Computed values

Crystal & Symmetry & Case & Theory & Remark & Magnetic moment [μB per atom] & expt. \\
\hline
MnPTe$_3$ & #12 & -2% (001) biaxial strain & rev-vdW-DF2 & - & 0.00 & - \\
BaMnAsBi & #139 & - & HSE06 & - & 0.00 & - \\
shandite Co$_3$Sn$_2$S$_2$ & - & -3% biaxial strain parallel to (11-20), zero out-of-plane strain & PBEsol & - & 0.12 & unstrained Co3Sn2S2 (R-3m): saturation moment per atom = 0.1412 μB (single crystal, 50 K, saturation magnetisation from M-H loop) \\
Li3CuF6 & Pna21 & - & LDA+U & - & 0.20 & - \\
α-Sr$_2$VO$_4$ & - & +1.5% (110) biaxial strain & HSE06 & - & 0.14 & - \\
WReS$_3$Se & #156 & - & r2SCAN+D3(BJ)-ATM & - & 0.10 & - \\
NbMnIrNi & Pmm2 & - & PBEsol & - & 0.00 & - \\
L12 CuNi$_3$ & - & 6 GPa & PBEsol & doubtful & 0.36 & - \\
NaMnVO$_5$ & #31 & - & PBE+U & - & 0.38 & - \\
Mn$_2$FeCo & #123 & - & LDA (VWN) & - & 1.71 & - \\
Co$_2$Pt$_3$PdSi$_3$ & #38 & +2.25% [100] uniaxial strain, lateral dimensions fixed & PBEsol & - & 0.23 & - \\
Mn$_2$CuAl & #47 & +2.25% [010]/[100] shear strain & PBE+rVV10L & - & 1.35 & - \\
Fe$_6$PdNi & #123 & -4.5% (001) biaxial strain & PBEsol & - & 2.07 & - \\
MnRhCd$_2$ & #225 & 4.5 GPa & LDA (VWN) & - & 0.89 & - \\
PbV$_5$Ge$_6$ & #156 & - & PBE & doubtful: the cell's symmetry or starting geometry may have kept it from a lower structure & 0.32 & - \\
BaFeSi & #14 & - & PBE & - & 0.57 & - \\
KMnZr$_2$F$_{11}$ & #2 & - & r2SCAN & - & 0.33 & - \\
BaSrRu2O6 & Imm2 & +3% uniaxial strain along [010] & PBEsol & - & 0.33 & - \\
Sr$_4$Fe$_6$TeO$_{16}$ & #42 & - & PBE+U & - & 0.00 & - \\
CaFeOS & #36 & - & vdW-DF-cx & - & 0.00 & - \\
LuBi$_2$FeO$_6$ & #148 & 20 GPa & BLYP & - & 0.10 & - \\
GaVSe$_4$ & #65 & - & PBEsol & - & 0.03 & - \\
GdRu$_4$B$_4$ & #86 & - & PBE+U & - & 0.77 & - \\
Heusler MnFe$_2$Si & - & +2% strain applied along the [111] axis & PBEsol & - & 0.75 & unstrained MnFe2Si (Fm-3m): saturation moment per atom = 0.55 μB (polycrystal, 3 K, vibrating sample magnetometry) \\
stranskiite (CuZn$_2$As$_2$O$_8$) & - & - & PBEsol & - & 0.08 & - \\
O3-NaVS$_2$ & - & keeping the NaCrS$_2$ lattice & PBEsol & - & 0.50 & - \\
RuNiCo & #156 & keeping the RuIrCo lattice & PBE & doubtful & 0.00 & - \\
Ni$_3$BP & #63 & - & PBE & - & 0.00 & - \\
Ni & Fm-3m & - & WC & - & 0.62 & saturation moment per atom = 0.606 μB (at absolute zero) \\
MnRu$_3$ & #123 & keeping the MnNi$_3$ lattice & PBE & - & 0.00 & - \\
TiAg & #221 & - & PW91 & - & 0.54 & - \\
Cu$_2$HfVO$_4$ & #123 & 16 GPa & PBEsol & - & 0.28 & - \\